Simulation summary

| Compound | Space group | experiment | Functional | Shear modulus [GPa] | Young's modulus [GPa] |
|---|---|---|---|---|---|
| Ni₃Sn₄ | C2/m | shear modulus = 50 GPa (293 K, from Young's modulus and Poisson's ratio measured in compression), Young's modulus = 133.3 GPa (298 K) | r2SCAN | 55 | 143 |
| Mg₂Ni₃O₅ | C2/m | - | r2SCAN | 115 | 289 |
| Ti₅SnC₃S | R3m | - | r2SCAN | 125 | 302 |
| V₅Re₂B₈ | Immm | - | PBE | 216 | 523 |
| ScAu2Cd | Fm-3m | - | r2SCAN | 30 | 83 |
| Sc₂Cu₂Be₁₅ | R3̄m | - | PBE | 95 | 223 |
| TmHfPd4Sn2 | R-3m | - | PBE | 20.6 | 58 |
| LaRh₄As₃ | P4/mmm | - | r2SCAN | 33 | 92 |
| TaReB | P-62m | - | PBE | 175 | 442 |
| DyNi₄P₂ | P4₂/mnm | - | PBE | 80 | 207 |
| LiCrS₂ | R3̄m | - | r2SCAN | 44 | 108 |
| BaCu₂ | P6/mmm | - | r2SCAN | 21 | 53 |